DFT results

Ir2Pt3P10 [P21/c]; HSE06 hybrid DFT; theoretical lowest direct bandgap 1.66 eV; theoretical SOC-corrected band gap 1.46 eV
SnZr3O8 [Pmmm]; DD-r2SCANH with spin-orbit coupling; offset of the lowest direct gap above the band gap computed with DD-r²SCANH 0.00 eV
CdI2-type GeTe2; r2SCAN+D4; volume 28.6 Å^3/atom
ZnNiErSi2 [I-4m2], compare: mixture; BEEF-vdW; formation energy calculated with the BEEF-vdW functional -0.603 eV per atom; σ(ΔEf) over the BEEF-vdW ensemble 0.119 eV per atom; ensemble uncertainty of the reaction energy for formation from the competing phases 13 meV/atom; ensemble fraction with E < E(competing-phase mixture) 2 %
zircon VScO4; HSE06 hybrid DFT; theoretical lowest direct bandgap 4.17 eV [lab value: optical gap 3.49 eV (77 K, lowest band of the luminescence excitation spectrum)]
Ti2BaO3F4 [Fmm2]; r2SCANh; magnetic moment per atom 0.00 μB/atom
Ni3Mg2O8 [P6_3mc]; r2SCAN+U; compression modulus 163 GPa
Cd3O2S [Cc]; r2SCAN meta-GGA; κ_lat along the a axis at 300 K from the phonon Boltzmann equation in r2SCAN 3.96 W/mK; BTE-calculated b-direction phonon thermal conductivity κph at 300 K in r2SCAN 3.50 W/mK; c-axis phonon thermal conductivity κph at T = 300 K (Boltzmann transport equation, r²SCAN meta-GGA) 4.02 W/mK; phonon mean free path at which the normalized cumulative κL reaches 0.5 (BTE with r2SCAN, T = 300 K) 25.8 nm; directionally averaged lattice thermal conductivity κl at 300 K for a monoisotopic composition (Peierls–Boltzmann equation, r2SCAN) 3.87 W/mK; r2SCAN BTE 4ph share of heat-carrying phonon scattering at T = 300 K 17.6 %
HfOS [P213], temperature: 300; Boltzmann equation in r2SCAN; direction-averaged lattice contribution to the thermal conductivity at 300 K from Boltzmann transport theory at the r2SCAN level 9.11 W/mK; lattice thermal conductivity along the least conductive direction at 300 K (r2SCAN) 9.10 W/mK; lattice thermal conductivity anisotropy ratio κ_max/κ_min at 300 K (BTE, r2SCAN) 1.00; average relative linewidth ⟨Γ/ω⟩ at 300 K from the r2SCAN phonon Boltzmann equation 0.76 %; ratio of coherence conductivity κc to total lattice thermal conductivity κL at 300 K (BTE with the r2SCAN functional) 1.29 %
NbTaNa2O4 [P-3m1]; r2SCAN meta-GGA; volume 10.9 Å^3/atom
Ti2Sr2BaGeO9 [P4/mmm]; a learned potential, harmonic, on a structure that the potential relaxed and DFT didn't; lowest zone-center optical phonon frequency (MLIP, imaginary shown as negative) -143 cm-1; highest Γ-point phonon frequency without LO-TO splitting (machine-learning potential) 807 cm-1; lowest phonon frequency at cell-doubling wavevectors from a machine-learning potential (negative if imaginary) -138 cm-1; most negative phonon frequency (MLIP, 0 if no imaginary modes) -143 cm-1; upper limit of the phonon spectrum predicted by an ML potential 838 cm-1
Ba2WO5 [Cmc21]; r2SCAN meta-GGA; theoretical lowest direct bandgap 3.71 eV [lab value: Ba2WO5 (Pnma): band gap 3.9 eV (powder, UV-vis diffuse reflectance)]
CdNaAs [Pbca], (0 0 1)-oriented surface; r2SCAN meta-GGA; ionization potential 2.94 eV
Ta2Gd2O5N2 [I4_122]; r2SCAN meta-GGA; shear modulus 103 GPa; Young's modulus 260 GPa
Ta5Sb4 [I4/m], spin-orbit: if heavy; Eliashberg theory (on r2SCAN's linear response, with PBEsol's spin-orbit correction); r2SCAN-based isotropic Migdal–Eliashberg critical temperature corrected for spin-orbit interaction where applicable 0.0 K; Tc (anisotropic Eliashberg, r2SCAN, any SOC correction included) 0.0 K; EPC constant λ (r2SCAN, SOC-corrected where applicable) 0.32; logarithmic average phonon frequency ω_log in r2SCAN, including any spin-orbit correction 12.6 meV; γ (r2SCAN, with SOC correction if any) 11.20 mJ/(mol K²); product λ⟨ω²⟩ of EPC constant and mean square phonon frequency 73 meV²
La2SiO5 [P2_1/c], (0 1 0)-oriented surface; r2SCAN meta-GGA; surface energy 0.89 J/m2
BiCu3La3Sb3 [R3c], (01-12)-oriented surface; r2SCAN meta-GGA (remark: may be polar); surface energy 1.00 J/m2
BaPd2Ge2 [I4/mmm], (001) surface; DFT (PBEsol); surface energy 0.82 J/m2
TlTiVO5 [P212121]; Boltzmann equation in r2SCAN+U; fraction of the lattice thermal conductivity from wave-like tunneling at 300 K in r2SCAN with a Hubbard U correction 36 %; lattice thermal conductivity anisotropy κ_max/κ_min at 300 K (r2SCAN+U, BTE) 5.71; smallest principal value of the lattice thermal conductivity tensor at 300 K from the Boltzmann transport equation with r²SCAN+U 0.39 W/mK; mean fractional phonon linewidth ⟨Γ/ω⟩ at T = 300 K from r²SCAN+U 4.3 %; directionally averaged κL at 300 K (BTE, r2SCAN+U) 1.30 W/mK
Cu3As [Pmmn]; r2SCAN meta-GGA; compression modulus 131 GPa
TiZrTe3 [R-3]; r2SCAN meta-GGA (remark: the magnetic order is undecided); maximum local moment m_max 1.04 μB; saturation magnetisation μ_0M_s 0.00 T; abs(P(EF)) 0.00 %
VTaCuO6 [P2_1/c], temperature: 300; r2SCAN meta-GGA; r2SCAN BTE 4ph share of heat-carrying phonon scattering at T = 300 K 7.6 %; phonon mean free path at which the normalized cumulative κL reaches 0.5 (BTE with r2SCAN, T = 300 K) 31.8 nm
Tl4Si2Te5Se [P-1]; HSE06 hybrid DFT; theoretical Eg 1.27 eV
BeVF4 [Cmcm]; r2SCAN+rVV10; ΔHf -3.27 eV per atom
Al2Zn2PrLi [Cmmm]; r2SCAN meta-GGA; r2SCAN square-wire resistivity ρ (w = 8 nm, T = 300 K) 45.7 μΩ-cm
CAsOF7 [P2_1/c]; rev-vdW-DF2; magnetic moment per atom 0.00 μB/atom
Sn4Lu2O7 [P2_1]; HSE06 hybrid DFT; theoretical Eg 2.59 eV
Ta2O3Br3 [P4/mmm]; HSE06 hybrid DFT; magnetic moment per atom 0.00 μB/atom
InSbTe3 [R3m]; r2SCAN+rVV10; volume 35.4 Å^3/atom
LaY(BO3)2 [P21/c]; r2SCAN meta-GGA; volume 11.7 Å^3/atom
Ti2FeNiAs2 [I-42d]; r2SCAN meta-GGA; volume 14.6 Å^3/atom
CuMoO2 [R-3m], temperature: 300; Boltzmann equation in PET-OMat, on a structure that the potential relaxed and DFT didn't; lattice thermal conductivity (LTC) along the highest-LTC direction, MLFF-based BTE, 300 K 24.57 W/mK; LTC in the most thermally resistive direction at 300 K from the phonon Boltzmann equation with MLIP force constants 20.74 W/mK; κL,max/κL,min at 300 K (MLIP, BTE) 1.18; direction-averaged LTC in the isotopically pure limit at 300 K (MLP-based phonon BTE) 23.35 W/mK; κC/(κP + κC) at 300 K (phonon BTE, ML potential) 0.31 %; fractional four-phonon scattering rate Γ4/Γ_tot of heat-carrying phonons at 300 K from the Boltzmann transport equation (BTE) using an ML interatomic potential 14.7 %